Calculated properties

According to DFT-HSE06, the (100) face of Co<sub>2</sub>Ni<sub>8</sub>Zn in C2/m (film 12.2 angstroms in thickness) has a calculated E<sub>gap</sub> of 0.00 eV. According to HSE06+D3, a sheet of Cd2SnBr6 in C2/m (2 layers) has a calculated E<sub>gap</sub> of 3.35 eV. At the DFT-HSE06 level, CdZn<sub>3</sub>Se<sub>2</sub>Te<sub>2</sub> in R3m shows a calculated E<sub>gap</sub> of 1.46 eV. According to HISS, the (100) surface of Cu2NiAsS4 in I-42m (10.4 Å film) (remark: doubtful) has a calculated E<sub>gap</sub> of 0.37 eV. At the DFT-HSE06 level, the (11-20) surface of CaHSBr in P63mc (6.5 Å film) shows a calculated E<sub>gap</sub> of 4.83 eV. According to r2SCAN+D3(BJ), the (001) face of LaPd<sub>4</sub>Sn<sub>6</sub> in I-42m (film 15.0 angstroms in thickness) has a calculated E<sub>gap</sub> of 0.00 eV. According to DFT-r2SCAN, a (10-10)-oriented film of NiGe (≈10 Å thick, Ni → Ru substitution at the outermost Ni sites) has a calculated E<sub>gap</sub> of 0.00 eV. At the DFT-HSE06 level, the (110) surface of PtGe2 in Pnnm (4.2 Å film) shows a calculated E<sub>gap</sub> of 0.00 eV. In experiments on bulk PtGe2 (Pnnm), the band gap is 0 eV (metallic, no gap). At the DFT-HSE06 level, the (110) face of Mg<sub>5</sub>AgSn<sub>4</sub> in P4/mmm (film 9.4 angstroms in thickness) shows a calculated E<sub>gap</sub> of 0.00 eV. According to TASK, the (010) face of RhAsS in Pca2<sub>1</sub> (film 17.3 angstroms in thickness) has a calculated E<sub>gap</sub> of 0.60 eV. In the lab, bulk RhAsS (phase not stated) shows a band gap of 1.2 eV. According to GW (G₀W₀@r2SCAN), CoAsTe in P2<sub>1</sub>3 has a calculated E<sub>gap</sub> of 0.95 eV. At the DFT-HSE06 level, the (010) surface of BaSrGe2 in Pmc21 (18.8 Å film) shows a calculated E<sub>gap</sub> of 0.00 eV. According to DFT-PBEsol, the (11-20) face of Cs<sub>4</sub>KH<sub>5</sub> in R-3m (film 8.6 angstroms in thickness) has a calculated E<sub>gap</sub> of 2.16 eV. According to DFT-HSE06, TaPt<sub>2</sub> in Cmcm has a calculated E<sub>gap</sub> of 0.00 eV. At the DFT-HSE06 level, MgPd6Ag5 in Cmmm shows a calculated E<sub>gap</sub> of 0.00 eV. According to DFT-HSE06, the (11-20) face of CdZnSe<sub>2</sub> in R3m (film 4.1 angstroms in thickness) has a calculated E<sub>gap</sub> of 3.04 eV. When bulk CdZnSe2 (alloy, F-43m) is measured, the band gap is 2.1 eV (experimental value quoted from Adachi's 2009 compilation).